When Zr2Si (space group Pnma) is calculated with rMS-RPBEl (remark: doubtful: it includes the strain energy of another functional's geometry), the energy of formation is -0.7 eV per atom. In experiments on Zr2Si (I4/mcm), the formation enthalpy is -210 kJ/mol (298 K).

When Ir2GaB2 (space group I4/mmm) is calculated with HSE06 (remark: doubtful: it includes the strain energy of another functional's geometry), the energy of formation is -0.4 eV per atom.

When Cs2CrF4 (space group I4/mmm) is calculated with OFR2 (remark: not the ground state; doubtful: it includes the strain energy of another functional's geometry), the energy of formation is -2.6 eV per atom.

We ran TM on TiSb (space group P213) and found that its energy of formation is -0.7 eV per atom. As measured, TiSb (P63/mmc) has a formation enthalpy of -127 kJ/mol (give or take 0.025, at 298 K, by direct synthesis calorimetry).